formula & space group & case & theory & remark & result & expt. \\
\hline
C15 Fe$_2$Lu & - & - & rVV10 & - & volume 15 Å³ per atom & - \\
PbFeO(BO3) & Pnma & - & HSE06+D3 & - & lattice constant a 7.026 Å; lattice constant b 5.958 Å; lattice constant c 8.255 Å & a = 6.984, b = 5.974, c = 8.345 Å (diffraction, on the paper's own axes) \\
monoclinic LaCOB & Cm & - & rev-vdW-DF2 & - & formation energy -3.1 eV per atom & - \\
rhombohedral lithium nitrate & R$\bar{3}$c & - & MACE-MPA-0 (a learned potential that was trained on PBE), at its own relaxed structure and not DFT's & - & volume 10 Å³ per atom & - \\
geikielite (MgTiO3) & R-3 & - & GGA-PBE & - & formation energy -3.0 eV per atom & formation enthalpy = -375.8 kcal/mol (geikielite) \\
orthorhombic tin(II) selenide & Pnma & - & LAK & - & formation energy -0.4 eV per atom & formation enthalpy = -88.7 kJ/mol (298.15 K) \\
zircon-type ZrSiO$_4$ & - & - & r2SCAN+D4 & - & formation energy -3.5 eV per atom & formation enthalpy = -2033.4 kJ/mol (zircon, 298 K) \\
Sm2Ti2O5S2 & I4/mmm & on the r2SCAN structure & CAM-B3LYP & 4f levels left out & calculated band gap 4.7 eV & band gap = 2.0 eV \\
rock-salt magnesium sulphide & - & - & r2SCAN+D3 & - & electronic permittivity 4.91 & electronic permittivity = 5.11 (rock-salt) \\
matlockite-type bismuthyl iodide & - & - & HSE & - & highest phonon at Γ with LO-TO splitting 508 cm⁻¹ & - \\
BaFe2Se3 & Pnma & - & PBE0 & - & formation energy -1.2 eV per atom & - \\
perovskite barium zirconium trisulfide & - & - & revPBE & of the electrons alone, at long wavelengths & refractive index 3.03; birefringence 0.0318 & - \\
YAG (yttrium aluminum garnet) & - & - & revPBE+D3 & the highest of several & LO phonon at Γ 840 cm⁻¹ & - \\
tetragonal spinel zinc manganese oxide & - & - & r2SCAN+rVV10 & in its own antiferromagnetic order & net magnetic moment 0.0 μB per atom & - \\
CrNaSi$_2$O$_6$ pyroxene & - & - & r²SCAN & - & calculated band gap 2.9 eV & - \\
A15 V3Si & Pm-3n & - & r2SCAN+rVV10 & - & elastic constant C33 344 GPa; elastic constant C44 81.2 GPa; elastic constant C66 81.2 GPa & C44 = 81 GPa (300 K) \\
rock-salt KCl & Fm-3m & - & optB86b-vdW & without LO-TO splitting & highest zone-center phonon frequency 150 cm⁻¹ & highest zone-centre phonon = 145.4 cm⁻¹ \\
elemental silicon & - & - & optB86b-vdW & - & TO phonon at Γ 506 cm⁻¹; LO phonon at Γ 506 cm⁻¹ & zone-centre TO phonon = 520 cm⁻¹ (bulk, zero pressure, Raman), zone-centre LO phonon = 520 cm⁻¹ (single crystal, wafer substrate, Raman) \\
L12 Pt$_3$Cr & - & - & rVV10 & - & volume 15 Å³ per atom & volume = 14.52 Å³/atom (diffraction) \\
calcite-type ferric borate & - & - & r2SCAN+rVV10 & in its own antiferromagnetic order & net magnetic moment 0.0 μB per atom & - \\
bcc barium metal & - & - & r²SCAN & - & bulk modulus 8 GPa & bulk modulus = 9.3 GPa (quoted experiment) \\
hexagonal bismuth telluride chloride & P6$_3$mc & - & HSEsol & - & lattice constant a 4.230 Å; lattice constant c 12.747 Å & a = 4.245, c = 12.399 Å (hexagonal layered low-pressure phase, single crystal, single-crystal XRD) \\
klockmannite copper monoselenide & - & geometry: r2SCAN & HSE & - & calculated band gap 0.0 eV & - \\
skutterudite iridium triarsenide & - & - & RPBE & - & isotropic shear modulus 82.1 GPa; isotropic Young's modulus 201 GPa; isotropic Poisson's ratio 0.225; elastic constant C11 240 GPa; elastic constant C12 63.1 GPa; elastic constant C13 63.1 GPa & - \\
eta-Sn$_4$Au & Ccce & - & HSE & - & volume 25 Å³ per atom & Sn4Au (Aea2): volume = 24.84 Å³/atom (diffraction) \\
Ru2Ge3 & P-4c2 & on the r2SCAN structure & HLE17 & - & calculated band gap 0.2 eV & band gap = 0.34 eV (tetragonal (high-temperature), high-temperature phase, from resistivity, resistivity vs temperature) \\
chalcopyrite copper indium selenide & I$\bar{4}$2d & - & SCAN & - & bulk modulus 62 GPa & bulk modulus = 48 GPa (chalcopyrite) \\
rhombohedral titanium(III) fluoride & - & - & r2SCANh & - & formation energy -3.8 eV per atom & formation enthalpy = -1435.5 kJ/mol, or -3.7195 eV/atom (298.15 K) \\
rhombohedral OsCa$_3$LiO$_6$ & R$\bar{3}$c & - & DFT-LDA & in its own antiferromagnetic order & net magnetic moment 0.0 μB per atom & - \\
calcite-type zinc(II) carbonate & - & - & PET-OMATPES (a learned potential that was trained on r2SCAN), at its own relaxed structure and not DFT's & - & volume 9 Å³ per atom & volume = 9.39 Å³/atom (diffraction) \\
BiCuOSe & P4/nmm & - & HSE & - & calculated band gap 1.1 eV & band gap = 0.8 eV (ZrSiCuAs type, indirect) \\
Bi4Ge3O12 & I-43d & - & PBE+D3 & - & bulk modulus 56 GPa & - \\